Calculated properties

compound  symmetry  case  functional  remark  result  experiment
scandium niobate  P21, no. 4  -  r2SCAN meta-GGA  -  computed band gap 3.14 eV  ScNbO4 (monoclinic wolframite-type, P2/c): band gap = 4.8 eV (powder, UV-vis diffuse reflectance)
Ru3Pt2Ni3  P4mm, no. 99  -  rev-vdW-DF2  -  computed band gap 0.00 eV  -
ordered ZnS0.75Se0.25  P3m1, no. 156  biaxially strained by -1% in the (0001) plane  PET-OMat-S (machine-learned potential)  -  volume 20.7 Å³/atom  -
epsilon-Bi2O3  Pccn  +0.5% biaxial strain in the (100) plane  DFT (PBEsol)  -  volume 17.5 Å³/atom  unstrained Bi2O3 (Pccn): volume = 17.62 Å³/atom (293 K, diffraction)
Ba4PbTi5O15  P4/mmm, no. 123  -  DFT (PBE)  -  energy of formation -2.93 eV/atom  -
Ir2Si  P63/mmc  at 20 GPa  PET-OMAD-S (machine-learned potential)  -  volume 12.7 Å³/atom  -
Li4Sr  P63/mmc, no. 194  uniaxial [0001] strain of +1.2%  PET-OMat-S (machine-learned potential)  -  energy relative to the unstrained cell 0.204 meV/atom; uniaxial stress, positive in tension 0.203 GPa  -
ordered AlP0.5Sb0.5  P3m1, no. 156  -  MACE-MPA-0 (machine-learned potential)  -  lowest optical phonon at the zone centre (negative if imaginary) 85.05 cm⁻¹  -
Sb2Se2Te  -  sheet, +3% biaxial strain in its plane  MACE-MPA-0 (machine-learned potential)  without LO-TO splitting  top optical phonon 190 cm-1  -
NbPtSe2Te2  P2/m, no. 10  under 1 GPa  PBE+D3(BJ)  -  longest distance from Te to its first shell of neighbours 2.763 Å; change in volume -2.280 %  -
delafossite LuAgO2  R-3m, no. 166  -  MS2  -  volume 15.5 Å³/atom  -
ordered AlTe0.5S0.5  Fmmm, no. 69  -  r2SCAN meta-GGA  -  lattice constant a 6.260 Å; lattice constant b 11.21 Å; lattice constant c 11.74 Å; density 3.447 g/cm³; mean distance to the nearest neighbour 2.566 Å  -
Pb2TiRuO6  I4/m, no. 87  uniaxial [001] strain of +1.6%, laterally clamped  DFT (PBEsol)  -  density of states within about 0.2 eV of the Fermi level 0.305 states/eV per atom; spin polarisation near the Fermi level -60.28 %; largest spin moment on one atom 1.323 μB; energy relative to the unstrained cell 2.483 meV/atom; uniaxial stress, positive in tension 4.606 GPa  -
VPtNi  Imm2  -1.2% biaxial strain in the (010) plane  DFT (PBE)  -  longest distance from Ni to its first shell of neighbours 2.695 Å; strain normal to the (010) plane 1.595 %  -
ordered Sn0.25Ge0.75O2  R-3, no. 148  -  HSE06@PBE  -  computed smallest direct gap 2.728 eV  -
Sc4InAlN6  C2/m, no. 12  uniaxial [001] strain of -1%  DFT (PBE)  -  longest distance from Sc to its first shell of neighbours 2.305 Å; mean transverse strain 0.219 %  -
RbZn2BO3Br2  R32, no. 155  -  DFT (PBE)  -  hole mass (harmonic mean over directions) 2.143 m_e  -
FeB-type TiSi  Pnma  +3% uniaxial strain along [010]  DFT-LDA  -  density of states within about 0.2 eV of the Fermi level 0.314 states/eV per atom  -
Hf2CoPt3Si4  C222  -  LAK  doubtful: it includes the strain energy of another functional's geometry  energy of formation -0.69 eV/atom  -
YSc5N6  Pmmm, no. 47  biaxially strained by -0.8% in the (001) plane  DFT (PBEsol)  -  energy relative to the unstrained cell 2.337 meV/atom; mean in-plane stress, positive in tension -3.792 GPa  -
CaMn2As2  P-3m1, no. 164  biaxially strained by +2% in the (0001) plane  revPBE  -  largest spin moment on one atom 3.672 μB  -
alpha-quartz germania  -  -  PBE0  -  computed smallest direct gap 5.926 eV  band gap = 6.6 eV (hexagonal, quartz type)
tungsten sulfoselenide  -  isolated sheet, +2.25% uniaxial strain along the shortest lattice vector  PBEsol+SOC  -  hole mass (harmonic mean over directions) 0.334 m_e  -
Ba3Si6N4O9  P3, no. 143  biaxially strained by -1.5% in the (0001) plane  DFT (PBEsol)  -  mean electron mass 0.44 m_e  -
Co4FePt3  I4/mmm, no. 139  biaxially strained by +1% in the (001) plane  PET-OMat-S (machine-learned potential)  -  volume 13.1 Å³/atom  -
Co4GePt  P-6m2  -  MACE-MPA-0 (machine-learned potential)  -  energy of formation 0.03 eV/atom  -
BaCaSb4  Pm  +0.8% biaxial strain in the (001) plane  PET-OMat-S (machine-learned potential)  -  volume 33.3 Å³/atom  -
FeGeSi  Ima2  spins alternating (100) planes  DFT (PBE)  doubtful  density of states within about 0.4 eV of the Fermi level 0.804 states/eV per atom  -
calcium iridate  Cmcm, no. 63  biaxially strained by -0.8% in the (001) plane  DFT (PBEsol)  -  net moment 0.10 μB/atom  unstrained CaIrO3 (Cmcm): saturation moment per atom = 0.008 μB (polycrystal, 5 K, SQUID magnetometry)
rocksalt cadmium(II) oxide  -  -  DFT (PBE)  -  density 7.796 g/cm³; mean distance to the nearest neighbour 2.391 Å; lattice constant a 4.783 Å; mean distance from the Cd site to its 6 nearest neighbours 2.391 Å  density = 8150 kg/m³ (cubic, 298 K), a = 4.694 Å (NaCl structure, 298 K)
selenium  P3121, no. 152  uniaxial [11-20] strain of -2%  r2SCAN+D3(BJ)  doubtful: it relaxed to a cell whose proportions differ from the given one's by over 8%  computed band gap 1.03 eV  unstrained Se (hexagonal, P3121): band gap = 1.74 eV (300 K, direct)
Fe3Al3S4O4  R3m, no. 160  -  DFT (PBE)  -  energy of formation -1.14 eV/atom  -